Calculated properties

* Mn5Si3 in P63/mcm, (0001) plane strained biaxially by +0.5%: PBEsol volume 11.0 Å³ per atom [expt.: unstrained Mn5Si3 (P63/mcm): volume 12.44 Å³/atom (diffraction)]
* GaInAl2N4 in C2/m: PET-OMat-S (machine-learned potential) bulk modulus 208 GPa
* CdFeC2O6 in R-3: r2SCAN largest spin moment on one atom 3.592 μB
* MnFe3N4 in P-43m: MVS density of states within about 0.2 eV of the Fermi level 0.541 states/eV per atom, spin polarisation near the Fermi level 1.39 %, largest spin moment on one atom 3.343 μB
* MgGa2SnN4 in Pmm2, in the MgSc2SnN4 lattice: HSE06 calculated band gap 1.14 eV
* Ga2GeO5 in Pnnm, at a pressure of 10 GPa: r2SCAN longest distance from Ga to its first shell of neighbours 2.045 Å, change in volume -6.270 %
* CrZnO2 in R-3m: r2SCAN formation energy -1.71 eV per atom
* Sn4CGe3 in P3m1, [0001]–[1-100] shear strain: +5.4%: r2SCAN-L density of states within about 0.2 eV of the Fermi level 0.237 states/eV per atom
* Ge3S4Te2 in C2/m: rVV10 formation energy -0.12 eV per atom
* C11H8BrN3O in P-1, at a pressure of 4 GPa: PET-OMat-S+D3(BJ) (machine-learned potential) volume 8.8 Å³ per atom [expt.: C11H8BrN3O (P-1) at ambient pressure: volume 11.07 Å³/atom (298 K, diffraction)]
* NbTeSe in P-3m1: r2SCAN density of states within about 0.4 eV of the Fermi level 0.573 states/eV per atom
* NbMo2CrN4 in P3m1, P3m1 order with 4% unlike pairs: LAK density of states within about 0.4 eV of the Fermi level 0.538 states/eV per atom